Computed values

1T-tin diselenide (P-3m1, no. 164) was studied in vdW-DF-cx, where its atomic volume equals 26 Å^3/atom. As measured, SnSe2 (P-3m1) has a volume of 25.74 Å³/atom (diffraction).
Ni3CoSi8 (Cmmm, no. 65) (ε_[001] = +1%, uniaxial) was studied in CHGNet 0.3.0 (machine-learned potential), where its atomic volume equals 13 Å^3/atom.